At the PBEsol level, ClPbSbSn [R3m] ((0001) biaxial strain, ε = +1%) shows a cell volume per atom of 29.8 Å^3/atom.

According to SevenNet-l3i5 (machine-learned potential), ordered Hf0.75Zr0.25O2 [P1] has a cell volume per atom of 11.8 Å^3/atom.

According to PBEsol, ordered PtGe0.5Si0.5 [Pmc21] has a frequency of the lowest Γ-point optical mode (negative values denote imaginary frequencies) of 16.52 cm-1.

At the PBEsol level, HfO6SnSr2 [P4/m] shows a calculated bandgap of 3.15 eV.

According to r2SCAN, Co3PtNi8 [C2/m] (remark: doubtful: it includes the strain energy of another functional's geometry) has a formation energy per atom of -0.01 eV/atom.

According to r2SCAN, rock-salt gallium monoarsenide [Fm-3m] (remark: without LO-TO splitting) has an ω_max(Γ) of 114 cm-1. Experimentally, GaAs (F-43m) has a highest zone-centre phonon of 267.5 cm⁻¹ (zone-centre TO phonon).

At the PET-OMat-S (machine-learned potential) level, TaFe [Cmmm] shows a cell volume per atom of 14.5 Å^3/atom.

At the PBEsol level, Ge5Sn [I-4m2] shows a cell volume per atom of 24.7 Å^3/atom.

According to LDA, a two-dimensional structure of As4Bi2Se6Te3 has an ionization energy of 5.77 eV.

At the PET-OMat-S (machine-learned potential) level, AgCuNiSn [Pmm2] (-1.5% uniaxial deformation along [001]) shows a cell volume per atom of 15.4 Å^3/atom.

According to r2SCAN+D3(BJ), disilicon hexabromide [C2/m] has a cell volume per atom of 33.5 Å^3/atom. In the lab, SiBr3 (C2/m) shows a volume of 33.76 Å³/atom (173 K, diffraction).

At the HSE06@PBE level, strontium hafnium oxide [Pm-3m] (P = 20 GPa) shows a calculated lowest direct bandgap of 5.886 eV. Experiment gives SrHfO3 (Pnma) a band gap of 6.1 eV (film, spectroscopic ellipsometry).

At the PBEsol level, As2Ga2InSb [P3m1] ((0001) biaxial strain, ε = +1.5%) shows a cell volume per atom of 27.1 Å^3/atom.

According to PBEsol, AlAuCu2 [Fm-3m] (remark: without LO-TO splitting) has an ω_max(Γ) of 240 cm-1.

At the PBE level, V10Ga3Sn3 [P-62m] shows a cell volume per atom of 15.8 Å^3/atom.

At the PBEsol level, germanium(IV) oxide [P6422] (in the unit cell of TiO2) shows a mean nearest-neighbor separation of 1.806 angstrom and a Ge-site bond length averaged over the 4 nearest neighbours of 1.806 angstrom.

At the PBEsol level, ditantalum pentoxide [Cmmm] ((001) biaxial strain, ε = -1%) shows a cell volume per atom of 13.6 Å^3/atom. Measurements on unstrained Ta2O5 (Pmmm) find a volume of 12.73 Å³/atom (diffraction).

At the PBEsol level, AgC2Ga2In [P-3m1] (P = 3 GPa) shows a cell volume per atom of 15.2 Å^3/atom.

At the LDA level, HgPbSTe [Pmm2] (remark: without LO-TO splitting) shows an ω_max(Γ) of 223 cm-1.

At the PBE level, ordered Si0.25Ge0.75O2 [C2] ((010) biaxial strain, ε = -0.8%) shows a CBM effective mass of 0.52 m_0.

At the rVV10 level, silver subfluoride (Ag2F) [P-3m1] shows a density of states within about 0.2 eV of the Fermi energy of 0.121 states/eV per atom.

According to PBE, TiO2 [P42/nmc] has a calculated lowest direct bandgap of 2.497 eV. Measurements on TiO2 (anatase, I41/amd) find a smallest direct gap of 3.5 eV.

According to PET-OMat-S (machine-learned potential), HfZrSi8C10 [Cm] has a cell volume per atom of 11.5 Å^3/atom.

According to PBEsol, TiTa [Cmmm] (-1% biaxial strain in the (010) plane) has a calculated bandgap of 0.00 eV.

At the PET-OMat-S (machine-learned potential) level, ordered Sn0.25Ge0.75Se [C2/m] shows a cell volume per atom of 24.1 Å^3/atom.

At the PBEsol level, Ag5AuIn2 [C222] (+1.6% [010] uniaxial strain, lateral dimensions fixed) (remark: doubtful: the k-mesh, or the interpolation on it, may be too coarse) shows a density of states within about 0.2 eV of the Fermi energy of 0.295 states/eV per atom.

According to revPBE, ordered Al0.5Ga0.5P [P-4m2] has a cell volume per atom of 21.4 Å^3/atom.

At the PBEsol level, LaFe4P12 [Im-3] (+2.25% biaxial strain in the (001) plane, other dimensions held) shows a mean nearest-neighbor separation of 2.293 angstrom, a shortest center-to-vertex distance in the La coordination polyhedron of 2.982 angstrom and a longest La–neighbour distance in the first coordination sphere of 3.403 angstrom.

At the PBE0 level, Cd3SeTe2 [Imm2] (strained +3.6% in shear between [010] and [100]) shows a calculated bandgap of 2.08 eV.

At the PW91 level, sodium chromium oxide [C2/m] shows a largest single-site spin moment (m_max) of 2.663 μ_B.

At the PBEsol level, ordered In0.4Al0.6As0.8Sb0.2 [R3m] (-0.8% uniaxial deformation along [11-20]) shows an a of 4.202 angstrom, a unit cell dimension c of 51.46 angstrom, a density of 4.660 g/cc, a mean nearest-neighbor separation of 2.506 angstrom, a shortest center-to-vertex distance in the Al coordination polyhedron of 2.449 angstrom and a longest Al–neighbour distance in the first coordination sphere of 2.614 angstrom.

At the PBE0 level, lithium gallium disulfide [P3m1] shows a calculated lowest direct bandgap of 2.367 eV. Measurements on LiGaS2 (orthorhombic Pna21) find a band gap of 4.15 eV (single crystal, optical absorption).